Simulation summary

Crystal	Space group	Theory	Mean atomic volume [Å³ per atom]	lab value
beta-Ti3Au	Pm-3n	vdW-DF2	17.6	volume = 16.54 Å³/atom (diffraction)